{"formula": "GaIn3P4", "sg": "Cm", "xc": "HSE06@PBE", "computed Eg [eV]": 1.2, "measured": "In0.75Ga0.25P (P63mc): band gap = 1.6 eV (nanostructure, 10 K, photoluminescence assigned to band-to-band emission)"}
{"formula": "cubic spinel zinc aluminum sulfide", "xc": "GLLB-SC", "computed Eg [eV]": 4.0, "measured": "band gap = 3.42 eV (spinel)"}
{"formula": "PtHfSe4", "sg": "P2/m", "case": "under an applied pressure of 4 GPa", "xc": "LAK", "computed Eg [eV]": 0.0}
{"formula": "Zn2CdMgSi2O8", "sg": "C2", "case": "(010) plane strained biaxially by -0.5%", "xc": "SCAN", "computed Eg [eV]": 3.1}